Computed values

G0W0@r2SCAN run on Nb2Br7F3 (space group C2, No. 5), gap: G0W0 finished: theoretical minimum direct G0W0 band gap without excitonic effects = 3.68 eV
r2SCAN meta-GGA run on Mn4Co7Si6 (space group Im-3m) (remark: the magnetic order is undecided) finished: magnetization M = 1.1 Bohr magnetons per atom
r2SCAN+rVV10 run on alpha-W2C (space group P-3m1) finished: volume per atom = 12 Å^3/atom
r2SCAN meta-GGA run on LiHf2N2Cl2 (space group R-3m, No. 166) finished: volume per atom = 16 Å^3/atom
r2SCAN meta-GGA run on K3AgCoO4 (space group C2, No. 5) finished: E_form = -1.1 eV/atom
DFT (PBE) run on Pb3Ta4O13 (space group R3m) finished: D_calc = 8.48 g/cm^3, energy relative to competing phases = -19 meV/atom, atomisation energy per atom = 6.51 eV/atom
r2SCAN+rVV10 run on sodium hexachloroniobate(V) (space group C2, No. 5) finished: volume per atom = 27 Å^3/atom; vs measured: NaNbCl6 (P21/c): volume = 26.04 Å³/atom (diffraction)
r2SCAN meta-GGA run on Ba3RhPt2As3 (space group P-62m) finished: volume per atom = 26 Å^3/atom
PBEsol+DMFT at 600 K run on dicobalt silicate (space group I-42d, No. 122), double counting: following, kelvin: 600 finished: magnetic-ion contribution to the states at the poorer edge of the DMFT gap (0 if there is no gap or a wide band sets it) = 0.0 %
r2SCAN meta-GGA run on GaAlSi2O6 (space group Fmm2, No. 42) finished: D_calc = 2.47 g/cm^3, energy relative to competing phases = 111 meV/atom, atomisation energy per atom = 5.99 eV/atom
r2SCAN meta-GGA run on LaCeNp2O6 (space group Pm) finished: volume per atom = 16 Å^3/atom
r2SCAN meta-GGA run on zirconium(IV) oxide (space group I41/acd, No. 142) finished: D_calc = 6.20 g/cm^3, atomisation energy per atom = 7.48 eV/atom; vs measured: ZrO2 (monoclinic, P21/c): cohesive energy = 7.63 eV per atom (atomization enthalpy at 298 K, thermochemical cycle); ZrO2 (phase not stated): density = 5.89 g/cm³
r2SCAN+U run on CoFeO3 (space group R3c, No. 161) finished: largest site-resolved magnetic moment = 3.89 μB, magnetization = 0.00 T, FM stabilisation energy against the most favourable competing order = -141 meV per magnetic atom
HSE06 hybrid DFT run on PmAu2Bi (space group Fm-3m, No. 225) (remark: 4f levels left out) finished: theoretical VBM–CBM gap = 0.0 eV
r2SCAN+rVV10 run on CuTeCl (space group Pm, No. 6) finished: volume per atom = 25 Å^3/atom
r2SCAN meta-GGA run on vanadium(IV) oxide(B) (space group C2/m, No. 12) finished: magnetization = 0.34 T
r2SCAN+rVV10 run on BaLaSbO (space group P4/nmm, No. 129) finished: magnetization M = 0.0 Bohr magnetons per atom
r2SCAN+rVV10 run on Pb4Hg3Br10 (space group I422, No. 97) finished: volume per atom = 32 Å^3/atom
r2SCAN meta-GGA run on CaCoO3 (space group Fdd2, No. 43) finished: largest site-resolved magnetic moment = 0.81 μB, magnetization = 0.00 T, FM stabilisation energy against the most favourable competing order = -15 meV per magnetic atom
r2SCAN meta-GGA run on trisodium orthoborate (space group Imm2, No. 44) finished: E_form = -2.1 eV/atom
HSE06 hybrid DFT run on Ra2AcNbO6 (space group I4/m) finished: theoretical VBM–CBM gap = 4.5 eV
r2SCAN meta-GGA run on Fe5Co3 (space group P4/mmm, No. 123) finished: largest site-resolved magnetic moment = 2.97 μB, magnetization = 2.45 T, magnitude of the spin polarisation P at the Fermi energy = 6 %, FM stabilisation energy against the most favourable competing order = 213 meV per magnetic atom
r2SCAN+U run on FeNbO4 (space group I41md) finished: D_calc = 5.28 g/cm^3
RPBE against the same mixture run on NaCaC9 (space group P-3m1, No. 164), compare: mixture finished: E_RPBE(compound) − E_RPBE(competing-phase mixture) = 57 meV/atom